[r2SCAN+rVV10] CoNiZn2 (P4/mmm): ΔEf = -0.13 eV atom⁻¹
[HSEsol] Al₄InN₂P₃ (#160): calculated energy gap = 0.54 eV
[GGA-PBEsol] Sn₄S₅ (#87): a-axis length = 8.794 Å, unit-cell edge length c = 5.550 Å, volumetric mass density = 4.915 g/cm3, mean nearest-neighbour distance = 2.683 Å
[GGA-PBEsol] InGaZnO4 (R3m), -1% uniaxial strain along [0001] (remark: doubtful): κL along the c axis at room temperature = 16.28 W/mK
[WC] Hf2ZrTi3Al6 (C2/m) (remark: doubtful: it includes the strain energy of another functional's geometry): ΔEf = -0.40 eV atom⁻¹
[r²SCAN] OsRb₂O₂F₄ (#12), +0.75% [010]/[100] shear strain (remark: without LO-TO splitting): highest optical phonon frequency at Γ = 955 1/cm
[r²SCAN] ZnSr₂Te₂F₂ (#115), under biaxial strain of +3.6% in the (100) plane, other dimensions fixed: lowest optical-branch frequency at the BZ center (negative for an imaginary mode) = 56.33 1/cm, direction-averaged optical dielectric constant = 5.122, static refractive index n(0) averaged over directions = 2.263
[HSE] BeGeSb₂ (#122): calculated energy gap = 0.52 eV
[GGA-PBEsol] In₂Ga₄P₃Bi₃ (#156): average volume per atom = 27.4 A^3/atom
[MS-PBEl] La₄SiSeS₂ (#10) (remark: doubtful: it includes the strain energy of another functional's geometry): ΔEf = -1.80 eV atom⁻¹
[MS-PBEl] Pt₃SeS₃Te₂ (#156), -2.4% isotropic strain within the (0001) plane: DOS within ~0.2 eV of EF = 0.244 states/eV per atom
[HSE] CuPt₃ (#194): average volume per atom = 14.5 A^3/atom
[PET-OMat-S (machine-learned potential)] Zn₂AuLuY₂ (#164): single-crystal elastic constant C44 = 32.16 GPa, VRH Poisson's ratio = 0.285, longitudinal acoustic velocity (polycrystalline average) = 3.729 km/s, vt (polycrystal) = 2.043 km/s, Debye temperature from elastic constants = 240.2 K
[GGA-PBEsol] AgPdSc₂ (#123): electron-phonon resistivity at 300 K = 18.3 μΩ·cm
[HSE] Bi₂OS₂ (#72): calculated energy gap = 2.09 eV; vs lab value: Bi2OS2 (P4/nmm): optical gap 0.99 eV (from a Tauc plot that assumes a direct transition, at an unstated temperature, by diffuse reflectance, on a powder)
[AK13] Zn₇S₄Se₃ (#160): orientationally averaged effective hole mass (harmonic average) = 0.580 m_0